Calculated properties

infinite-layer BaCuO2 by BLYP → lowest q = 0 optical phonon frequency ν_opt (minus sign if imaginary) 126.6 cm⁻¹
CaSn2Se3 (space group Immm, #71) by LDA → heat of formation -0.94 eV per atom
PdZn2 (space group P-3m1, #164) by LDA → lowest q = 0 optical phonon frequency ν_opt (minus sign if imaginary) 92.87 cm⁻¹
3C-AlN by DD-RSH-CAM → computed energy gap 5.46 eV; vs expt.: band gap = 5.34 eV (zincblende)
Rb2SnBrI3 (space group Immm, #71), at the lattice parameters of Cs2SnBrI3 by GW (G0W0 from HSE06) → computed direct gap Eg,dir 2.209 eV
Pt2CuZn (space group Pmm2, #25) by SevenNet-0 (machine-learned potential) (remark: without LO-TO splitting) → highest optical phonon frequency at Γ 174 cm⁻¹
ZrNbCN (space group P21/m, #11) by LDA → mean density of states in a window of roughly ±0.2 eV centred on EF 0.333 states/eV per atom
β-cristobalite SiO2 (space group I-42d), +1.5% shear strain between [110] and [001] by evGW0@r2SCAN → computed direct gap Eg,dir 9.472 eV; vs expt.: unstrained SiO2 (P42/mnm): optical gap = 8.75 eV (single crystal, 290 K, optical absorption threshold)
ordered Ca2ZnSb0.5As0.5Bi (space group Cm, #8) by PET-OMAD-S (machine-learned potential) → lowest q = 0 optical phonon frequency ν_opt (minus sign if imaginary) 45.46 cm⁻¹
Ba2CaZnO4 (space group Cmmm, #65) by MACE-MPA-0 (machine-learned potential) → maximum phonon frequency at Γ (simulation cell) 441.0 cm⁻¹
Fr4ZnAs2 (space group R-3m), on the lattice of Fr4ZnP2 by HISS+SOC → lowest q = 0 optical phonon frequency ν_opt (minus sign if imaginary) 22.20 cm⁻¹
TiWAu (space group P-3m1, #164) by GGA-PBEsol → bulk modulus B0 204 GPa